Calculated properties

Calculations on rhombohedral NbW4 (No. 166) with DFT (PBEsol) yield a density of 17.21 g/cc, a mean nearest-neighbour distance of 2.738 Å, a unit-cell edge length a of 4.487 Å, a unit-cell edge length c of 13.75 Å and a Nb-site bond length averaged over the 8 nearest neighbours of 2.755 Å. When LuAsO4 (I41/amd) is measured, a = 6.949, c = 6.227 Å (zircon). Calculations on LuAsO4 (I41/amd) with DFT (PBEsol) yield a density of 6.859 g/cc, a mean nearest-neighbour distance of 1.798 Å, a unit-cell edge length a of 6.975 Å and a unit-cell edge length c of 6.249 Å. With DFT (PBEsol), we obtain for trigonal Al2ScN3 (No. 156) a density of 3.337 g/cc, a mean nearest-neighbour distance of 1.925 Å, a unit-cell edge length a of 3.192 Å, a unit-cell edge length c of 7.947 Å and a Sc-site bond length averaged over the 4 nearest neighbours of 2.044 Å. Calculations on tetragonal TaTiGe2 (No. 123) with DFT (PBEsol) yield a density of 9.025 g/cc, a mean nearest-neighbour distance of 2.578 Å, a unit-cell edge length a of 3.654 Å, a unit-cell edge length c of 5.156 Å and a Ge-site bond length averaged over the 6 nearest neighbours of 2.582 Å. Measurements on Rh2La (Fd-3m) find a = 7.646 Å (C15, X-ray diffraction). Calculations on cubic Laves phase Rh2La with DFT (PBEsol) yield a density of 10.52 g/cc, a mean nearest-neighbour distance of 2.834 Å, a unit-cell edge length a of 7.579 Å and a Rh-site bond length averaged over the 6 nearest neighbours of 2.679 Å. With DFT (PBEsol), we obtain for trigonal HgCdSe2 (No. 156) a density of 6.823 g/cc, a mean nearest-neighbour distance of 2.647 Å, a unit-cell edge length a of 4.329 Å, a unit-cell edge length c of 7.062 Å and a Hg-site bond length averaged over the 4 nearest neighbours of 2.657 Å. With DFT (PBEsol), we obtain for half-Heusler AlLiSi (ε_biax = -2% in the (110) plane) a density of 2.057 g/cc, a mean nearest-neighbour distance of 2.517 Å, a shortest Li–neighbor distance in the first coordination shell of 2.521 Å, a d_max from Li to its first coordination shell of 2.546 Å and an out-of-plane strain ε⊥ for the (110) orientation of 0.836 %. Experimentally, YKS2 (R-3m) has a = 4.022, c = 21.884 Å (293 K, diffraction). Calculations on rhombohedral YKS2 (No. 166) with DFT (PBEsol) yield a density of 3.183 g/cc, a mean nearest-neighbour distance of 2.842 Å, a unit-cell edge length a of 3.995 Å, a unit-cell edge length c of 21.76 Å and an Y-site bond length averaged over the 6 nearest neighbours of 2.737 Å. Calculations on trigonal Rh2AgRu (No. 156) with DFT (PBEsol) yield a density of 12.09 g/cc, a mean nearest-neighbour distance of 2.635 Å, a unit-cell edge length a of 2.709 Å, a unit-cell edge length c of 8.966 Å and a Rh-site bond length averaged over the 12 nearest neighbours of 2.699 Å. Calculations on L12 Pt3Pd with DFT (PBEsol) yield a density of 19.32 g/cc, a mean nearest-neighbour distance of 2.760 Å, a unit-cell edge length a of 3.903 Å, a mean nearest-neighbour (NN) distance of palladium for a coordination number of 12 of 2.760 Å and a mean nearest-neighbour (NN) distance of platinum for a coordination number of 12 of 2.760 Å. Calculations on Mg3S2 (R32) with DFT (PBEsol) yield a density of 2.210 g/cc, a mean nearest-neighbour distance of 2.544 Å, a unit-cell edge length a of 6.082 Å, a unit-cell edge length c of 9.645 Å and a Mg-site bond length averaged over the 8 nearest neighbours of 2.968 Å. In experiments on Ni3InN (Pm-3m), a = 3.845 Å (powder diffraction). With DFT (PBEsol), we obtain for Ni3InN (Pm-3m) a density of 9.091 g/cc, a mean nearest-neighbour distance of 2.068 Å, a unit-cell edge length a of 3.819 Å and a Ni-site bond length averaged over the 2 nearest neighbours of 1.909 Å. Measurements on unstrained LaB6 (Pm-3m) find a density of 4.7 g/cm³. Calculations on cubic LaB6 (No. 221) (ε_biax = -0.8% in the (001) plane) with DFT (PBEsol) yield a density of 4.877 g/cc, a mean nearest-neighbour distance of 1.835 Å, a shortest B–neighbor distance in the first coordination shell of 1.634 Å, a d_max from B to its first coordination shell of 1.749 Å and an out-of-plane strain ε⊥ for the (001) orientation of 0.091 %. Measurements on PbSe (Fm-3m) find a density of 8.269 g/cm³ (clausthalite, X-ray) and a = 6.117 Å (cubic). Calculations on rock-salt PbSe (Fm-3m) with DFT (PBEsol) yield a density of 8.358 g/cc, a mean nearest-neighbour distance of 3.052 Å, a unit-cell edge length a of 6.104 Å and a Pb-site bond length averaged over the 6 nearest neighbours of 3.052 Å. When Ti (P63/mmc) is measured, the density is 4.5 g/cm³ (α, hexagonal) and a = 2.95, c = 4.683 Å (α, hcp). With DFT (PBEsol), we obtain for hcp Ti a density of 4.752 g/cc, a mean nearest-neighbour distance of 2.843 Å, a unit-cell edge length a of 2.899 Å, a unit-cell edge length c of 4.596 Å and a Ti-site bond length averaged over the 12 nearest neighbours of 2.871 Å. With DFT (PBEsol), we obtain for rhombohedral BAlN2 (No. 166) a density of 4.030 g/cc, a mean nearest-neighbour distance of 1.861 Å, a unit-cell edge length a of 2.676 Å, a unit-cell edge length c of 13.12 Å and a B-site bond length averaged over the 6 nearest neighbours of 1.827 Å.